Compound, Space group, measured, Functional, B_0 [GPa]
rock-salt HfC, -, bulk modulus 241 GPa (298 K), DFT (PBEsol), 249
Heusler GaNi2Sc, -, -, PET-OMAD-S (machine-learned potential), 138
antifluorite Mg2Si, -, bulk modulus 55 GPa, DFT (PBEsol), 56
Al5Ta3, "P4/mmm, tetragonal", -, DFT (PBEsol), 149
Pt2AgTi, "P-6m2, hexagonal", -, DFT (r2SCAN), 165
fluorite-type LuH2, Fm-3m, -, DFT (r2SCAN), 97
galena (PbS), "Fm-3m, cubic", "bulk modulus 62 GPa (cubic, polycrystal, 293 K)", DFT (PBEsol), 60
K4HBr3, "Pm-3m, cubic", -, PET-OMAD-S (machine-learned potential), 15